* Cu2ZnSiS4 (space group Pmn21), (230) surface, ending in half a plane of Cu2ZnSiS4 over Cu2ZnSiS4, from the bulk band edges: r2SCAN valence band maximum below the vacuum level 5.2 eV
* ScIn(AsO4)2(100) surface (space group I-4m2), 2 O termination above ScInAs2O4, from the bulk band edges: HSE06 valence band maximum below the vacuum level 9.3 eV
* FeSeS(101) surface (space group Pmn21), S termination above Fe, from the bulk band edges: r2SCAN valence band maximum below the vacuum level 5.1 eV
* MnAl2Te4(103) surface (space group I-42m), Te termination above Al, from the bulk band edges: r2SCAN+rVV10 valence band maximum below the vacuum level 5.8 eV
* YVO4(110) surface (space group I41/amd), 2 O termination above YV, from the bulk band edges: HSE06 valence band maximum below the vacuum level 8.9 eV
* Cs2WO4(100) surface (space group Pnma), Cs termination above 3 O, W and CsO, from the bulk band edges: HSE06 valence band maximum below the vacuum level 7.2 eV
* CaAl12O19(10-10) surface (space group P63/mmc), Ca (out of CaAl6O2) termination above O, half a layer of O, Al6O2 (out of CaAl6O2) and 2 O, from the bulk band edges: HSE06 valence band maximum below the vacuum level 7.4 eV
* Ga4GeS7 (space group Pc), (010) surface, ending in GaS over Ge, from the bulk band edges: HSE06 valence band maximum below the vacuum level 6.6 eV
* BiGaTeO6(10-10) surface (space group P312), BiO2 termination above Te, from the bulk band edges: r2SCAN valence band maximum below the vacuum level 5.9 eV
* orthorhombic Sb2Se3(001) surface, Se termination above Sb, from the bulk band edges: HSE06 valence band maximum below the vacuum level 5.3 eV [experiment: Sb2Se3 (orthorhombic, Pbnm setting, Pnma): ionisation energy 5.13 eV ((100) face, XPS valence band edge and secondary electron cut-off)]
* Li5TaO5(110) surface (space group C2/m), half a layer of O termination above Li, from the bulk band edges: r2SCAN valence band maximum below the vacuum level 6.0 eV
* Mg3In2Se6(11-20) surface (space group R3), Se (out of MgSe) termination above Mg2Se (out of Mg2Se2) and In2Se3, from the bulk band edges: r2SCAN+rVV10 valence band maximum below the vacuum level 6.0 eV
* Zn3P2S8 (space group P-4n2), (001) surface, ending in half a plane of Zn over Zn and 2 S, from the bulk band edges: r2SCAN valence band maximum below the vacuum level 6.9 eV
* LiNO3(10-14) surface (space group R-3c), O termination above LiNO, from the bulk band edges: HSE06 valence band maximum below the vacuum level 8.7 eV
* wollastonite-type CaGeO3(01-1) surface, O termination above 2 O, from the bulk band edges: HSE06 valence band maximum below the vacuum level 8.2 eV
* rock-salt NaCl(210) surface, NaCl termination above NaCl, from the bulk band edges: HSE06 valence band maximum below the vacuum level 7.6 eV [experiment: NaCl (Fm-3m): ionisation energy 9 eV]
* RbSbBrF3(010) surface (space group P-1), F termination above Sb, from the bulk band edges: HSE06 valence band maximum below the vacuum level 6.6 eV
* BaSrSn(100) surface (space group Pnma), Ba termination above Sr, from the bulk band edges: HSE06 valence band maximum below the vacuum level 2.1 eV
* Ba3Zn6Si4TeO20(110) surface (space group C2/m), O (out of ZnO) termination above Te, O, ZnO and O, from the bulk band edges: r2SCAN valence band maximum below the vacuum level 6.1 eV
* ZnTa2O6(110) surface (space group Imm2), half a layer of O termination above O and Ta, from the bulk band edges: r2SCAN valence band maximum below the vacuum level 7.6 eV
* W2SeS3 (space group P-6m2), (0001) surface, ending in S over W, S and Se, from the bulk band edges: r2SCAN+rVV10 valence band maximum below the vacuum level 5.2 eV
* In2TiO5(001) surface (space group Pnma), O termination above O and Ti, from the bulk band edges: r2SCAN valence band maximum below the vacuum level 7.8 eV
* Ba3ZrSn2O9(01-11) surface (space group P-3m1), ZrSn2O6 termination above Ba3O3, from the bulk band edges: r2SCAN valence band maximum below the vacuum level 6.0 eV
* Ag2HgGeTeS3(110) surface (space group Cm), half a layer of Hg termination above S, from the bulk band edges: r2SCAN+rVV10 valence band maximum below the vacuum level 5.3 eV